First-principles data

| Compound | Space group | Case | Theory | Remark | Result | experiment |
|---|---|---|---|---|---|---|
| cubic Li2IrGa | F-43m | point defect Hg_Ga, 1 out of 8 | LDA | doubtful: it includes the strain energy of another functional's geometry | substitution energy E_sub 1.15 eV | - |
| beta-InSe | P63/mmc | neutral In-on-Se antisite, 32-atom cell, Se-rich | LDA | - | defect formation energy 3.52 eV | - |
| orthorhombic SiC | Ama2 | - | PET-OMat-S (machine-learned potential) | - | cell volume per atom 11.3 A^3/atom | SiC (R3m): volume = 10.35 Å³/atom (diffraction) |
| alpha-TeI | P-1 | sheet, 1 layer | PBE0@PBE | - | calculated electronic band gap 2.21 eV | bulk TeI (α, P-1): band gap = 1.32 eV (single crystal, 300 K, direct, optical absorption) |